Calculated properties

Task: estimate the revPBE result for Pb2GeSn (P3m1).
Answer: atomic volume 38.4 Å³/atom

Q: What does revPBE give for BaTiTe2H2 (#25) (+0.75% biaxial strain in the (100) plane)?
A: The calculated Eg (direct) is 0.258 eV.

Task: estimate the r2SCAN result for Y2TaAsO8 (#8) (remark: doubtful).
Answer: mh* (harmonic average over directions) 3.129 m₀

Task: estimate the PBE result for RuTiS4 (#65) (at 7.5 GPa).
Answer: calculated VBM–CBM gap 0.00 eV

Q: What does PBE give for InAlO3 (Pm-3m)?
A: The atomic volume is 10.3 Å³/atom.

Q: What does PET-OMAD-S (machine-learned potential) give for HgPbSTe (R3m)?
A: The elastic stiffness constant C11 is 70.78 GPa, the elastic stiffness constant C12 is 55.48 GPa, the elastic stiffness constant C13 is 39.63 GPa, the elastic stiffness constant C33 is 79.05 GPa and the elastic stiffness constant C44 is 9.06 GPa.

Task: estimate the vdW-DF2 result for MgZnSi2N4 (#7).
Answer: conduction-band effective mass 0.35 m₀

Q: What does r2SCAN give for Zr4C3N (#221)?
A: The B0 is 240 GPa.

Task: estimate the HSE06@PBE result for BaSrHf2O6 (#123) (+0.8% biaxial strain in the (001) plane).
Answer: calculated VBM–CBM gap 5.31 eV

Q: What does vdW-DF-cx give for KLiTaNbO6 (#146) (remark: doubtful: it includes the strain energy of another functional's geometry)?
A: The E_f is -2.78 eV per atom.

Task: estimate the PBE result for BaGe (P63/mmc) (started as wurtzite).
Answer: atomic volume 49.3 Å³/atom
Experiment gives BaGe (Cmcm) a volume of 32.45 Å³/atom (diffraction).

Task: estimate the AM05 result for MgZn3O4 (#156) (-2.4% biaxial strain in the (11-20) plane).
Answer: conduction-band effective mass 0.22 m₀